{"formula": "LiSc2Br6", "sg": "C2/c", "xc": "r²SCAN+rVV10", "hole mass along the b-axis [mₑ]": 5.3, "hole effective mass m_h* at 10° from [100] [mₑ]": 18}
{"formula": "YbBO3", "sg": "R-3c", "xc": "r2SCAN meta-GGA", "effective hole mass parallel to the ab plane [mₑ]": 3.1, "hole effective mass along c [mₑ]": 6.7}
{"formula": "C16H14O4S2", "sg": "P-1", "xc": "r²SCAN+rVV10", "effective hole mass 11° away from the [110] direction [mₑ]": 3.3, "effective hole mass 22° away from the [1−10] direction [mₑ]": 9.2, "hole effective mass perpendicular to the ab plane [mₑ]": 23}
{"formula": "Ce2SiO4Se", "sg": "Pbcm", "xc": "r²SCAN+U", "hole mass along the b-axis [mₑ]": 8.2}
{"formula": "Sr3PoO6", "sg": "P21/c", "xc": "r2SCAN meta-GGA", "hole effective mass at 10 degrees from the direction perpendicular to the ab plane [mₑ]": 3.6, "hole mass along the b-axis [mₑ]": 4.2, "hole effective mass m_h* at 10° from [100] [mₑ]": 7.2}
{"formula": "CsNaPaS3", "sg": "P21/m", "xc": "r²SCAN+rVV10", "hole mass along the b-axis [mₑ]": 6.2}
{"formula": "BaPdO3", "sg": "P63/mmc", "xc": "r2SCAN meta-GGA", "effective hole mass parallel to the ab plane [mₑ]": 5.9, "hole effective mass along c [mₑ]": 2.0}
{"formula": "TlV(SO4)2", "sg": "R-3", "xc": "r²SCAN+U", "effective hole mass parallel to the ab plane [mₑ]": 4.2}
{"formula": "Na3PaU2N6", "sg": "C2/m", "xc": "r2SCAN meta-GGA", "hole effective mass along c [mₑ]": 7.2}
{"formula": "Li6TlNbO6", "sg": "R-3m", "xc": "r2SCAN meta-GGA", "effective hole mass parallel to the ab plane [mₑ]": 2.7, "hole effective mass along c [mₑ]": 0.97}
{"formula": "BaGa4O7", "sg": "Pmn21", "xc": "r2SCAN meta-GGA", "hole effective mass along c [mₑ]": 2.2, "hole mass along the b-axis [mₑ]": 7.1}
{"formula": "SnSe", "sg": "Cmcm", "xc": "r²SCAN+rVV10", "hole mass along the b-axis [mₑ]": 0.30, "m_h* along a [mₑ]": 1.2, "hole effective mass along c [mₑ]": 1.2, "experiment": "SnSe (orthorhombic layered, Pnma): hole mass = 0.24 m_e (along c, 77 K, ARPES); SnSe (orthorhombic, distorted NaCl, Pnma): hole mass = 0.15 m_e"}
{"formula": "PbO", "sg": "I4/m", "xc": "r²SCAN+rVV10", "effective hole mass parallel to the ab plane [mₑ]": 0.47, "hole effective mass along c [mₑ]": 8.4}
{"formula": "WMo3Se4S4", "sg": "P-6m2", "xc": "r²SCAN+rVV10", "effective hole mass parallel to the ab plane [mₑ]": 0.72, "hole effective mass along c [mₑ]": 3.8}
{"formula": "Mn(H2PO4)2·2H2O", "sg": "P21/c", "xc": "r²SCAN+U+rVV10", "hole effective mass m_h* at 2° from [100] [mₑ]": 9.9}
{"formula": "C11H8Cl4N3ORe", "sg": "P-1", "xc": "r²SCAN+rVV10", "effective hole mass 25° away from the [110] direction [mₑ]": 5.0, "effective hole mass 20° away from the [1−1−1] direction [mₑ]": 11, "effective hole mass 20° away from the [01−1] direction [mₑ]": 42}
{"formula": "Rb4OsO4", "sg": "C2/m", "xc": "r2SCAN meta-GGA", "effective hole mass 5° away from the [101] direction [mₑ]": 29, "hole mass along the b-axis [mₑ]": 33, "effective hole mass 19° away from the [10−1] direction [mₑ]": 39}
{"formula": "HfMoO4", "sg": "C2/m", "xc": "r²SCAN+U", "m* of holes at 13° from the c-axis [mₑ]": 1.6, "hole mass along the b-axis [mₑ]": 4.0, "hole effective mass at 13° from the normal to the bc plane [mₑ]": 4.7}
{"formula": "NiGaF6", "sg": "R-3", "xc": "r²SCAN+U", "effective hole mass parallel to the ab plane [mₑ]": 6.5, "hole effective mass along c [mₑ]": 3.9}
{"formula": "Sr4Mn3O10", "sg": "Cmce", "xc": "r²SCAN+U", "m_h* along a [mₑ]": 9.4, "hole effective mass along c [mₑ]": 28}
{"formula": "Cs2LiP", "sg": "Cmcm", "xc": "r²SCAN+rVV10", "m_h* along a [mₑ]": 1.6, "hole effective mass along c [mₑ]": 3.0, "hole mass along the b-axis [mₑ]": 5.4}
{"formula": "CaLa2B10O19", "sg": "C2", "xc": "r2SCAN meta-GGA", "hole effective mass at 34 degrees from the direction perpendicular to the ab plane [mₑ]": 32, "hole mass along the b-axis [mₑ]": 41}
{"formula": "Ca3Ta2O8", "sg": "Cmce", "xc": "r2SCAN meta-GGA", "hole mass along the b-axis [mₑ]": 3.0, "hole effective mass along c [mₑ]": 7.5, "m_h* along a [mₑ]": 8.2}
{"formula": "RbKCuF6", "sg": "P312", "xc": "r2SCAN meta-GGA", "effective hole mass parallel to the ab plane [mₑ]": 29, "hole effective mass along c [mₑ]": 18}
{"formula": "MnTi(BO3)2", "sg": "R-3", "xc": "r²SCAN+U", "effective hole mass parallel to the ab plane [mₑ]": 2.7, "hole effective mass along c [mₑ]": 3.9}
{"formula": "Ba2UOsO8", "sg": "P-1", "xc": "r2SCAN meta-GGA", "effective hole mass 20° away from the [01−1] direction [mₑ]": 9.0, "hole effective mass m_h* at 19° from [100] [mₑ]": 12, "effective hole mass 21° away from the [10−1] direction [mₑ]": 39}
{"formula": "K2PdSe2", "sg": "Immm", "xc": "r²SCAN+rVV10", "m_h* along a [mₑ]": 0.91, "hole mass along the b-axis [mₑ]": 2.5, "hole effective mass along c [mₑ]": 12}
{"formula": "KNaS3", "sg": "Cmc21", "xc": "r²SCAN+rVV10", "m_h* along a [mₑ]": 3.3, "hole effective mass along c [mₑ]": 3.4, "hole mass along the b-axis [mₑ]": 18}
{"formula": "NaMg2VF8", "sg": "Cmmm", "xc": "r²SCAN+U", "hole mass along the b-axis [mₑ]": 20, "m_h* along a [mₑ]": 33}
{"formula": "Rb3MnO4", "sg": "C2", "xc": "r²SCAN+U", "hole effective mass perpendicular to the ab plane [mₑ]": 5.9, "m_h* along a [mₑ]": 16, "hole mass along the b-axis [mₑ]": 22}
{"formula": "AuTeCl7", "sg": "P-1", "xc": "r²SCAN+rVV10", "effective hole mass 21° away from the [110] direction [mₑ]": 1.3, "hole effective mass m_h* at 23° from [010] [mₑ]": 3.2}
{"formula": "C8H10I2", "sg": "C2/c", "xc": "r²SCAN+rVV10", "effective hole mass 11° away from the [101] direction [mₑ]": 2.9, "hole mass along the b-axis [mₑ]": 3.0, "effective hole mass 2° away from the [10−1] direction [mₑ]": 14}